{"compound": "Co4Sb4SeS3", "space_group": "R3", "method": "SevenNet-0 (machine-learned potential)", "lowest optical phonon at the zone centre (negative if imaginary) [cm⁻¹]": 68.50}
{"compound": "TaSn2S2Se4", "space_group": "C2/m", "method": "r2SCAN+D3(BJ)", "volume [Å³/atom]": 24}
{"compound": "W2ZrS5Te", "space_group": "P3m1", "method": "r2SCAN+D3(BJ)", "volume [Å³/atom]": 20}
{"compound": "CaAuBi", "space_group": "P63mc", "system": "+1.5% biaxial strain in the (0001) plane", "method": "DFT-r2SCAN", "strain normal to the (0001) plane [%]": -1.109}
{"compound": "CsAgSe", "space_group": "Cmcm", "method": "DFT-r2SCAN", "elastic Debye temperature [K]": 111.1}
{"compound": "YFeTl5", "space_group": "I4/mmm", "method": "AM05", "density of states within about 0.4 eV of the Fermi level [states/eV per atom]": 0.583, "largest spin moment on one atom [μB]": 2.283}
{"compound": "AgTaO3", "space_group": "C2/m", "method": "TM", "volume [Å³/atom]": 13, "lab value": "AgTaO3 (R3c): volume 12.10 Å³/atom (diffraction)"}
{"compound": "CaRuPb2O6", "space_group": "R-3", "system": "+4.5% uniaxial strain along [1-100], other dimensions held", "method": "PET-OMat-S (machine-learned potential)", "energy relative to the unstrained cell [meV/atom]": 11.02, "uniaxial stress, positive in tension [GPa]": 5.053}
{"compound": "BaAg2SiS3Se", "space_group": "P1", "method": "MACE-MPA-0 (machine-learned potential)", "bulk modulus [GPa]": 37}
{"compound": "Ag4Sn", "space_group": "R-3m", "method": "DFT (LDA)", "density of states within about 0.2 eV of the Fermi level [states/eV per atom]": 0.292}
{"compound": "ordered FeSn0.8Si0.2", "space_group": "P4/mmm", "method": "DFT-HSE06", "theoretical band gap [eV]": 0.0}
{"compound": "V10Ru", "space_group": "C2/m", "method": "PET-OMat-S (machine-learned potential)", "volume [Å³/atom]": 13}
{"compound": "Co2PtNi", "space_group": "P4/mmm", "system": "-0.8% biaxial strain in the (001) plane", "method": "DFT-PBEsol", "volume [Å³/atom]": 12}
{"compound": "FeZnPb2O6", "space_group": "R3", "method": "DFT-r2SCAN", "net magnetic moment [μB/atom]": 0.4}
{"compound": "SrRhO6Br", "space_group": "P312", "method": "revM11", "theoretical band gap [eV]": 7.5}
{"compound": "ZrTiO4", "space_group": "I41md", "system": "at 3 GPa", "method": "DFT-PBEsol", "lowest optical phonon at the zone centre (negative if imaginary) [cm⁻¹]": 69.45, "mean electronic relative permittivity": 6.400, "long-wavelength refractive index (mean over directions)": 2.530, "birefringence (extraordinary less ordinary index)": 0.164, "lab value": "ZrTiO4 (Pbcn): refractive index 2.2 (film, at 500 nm)"}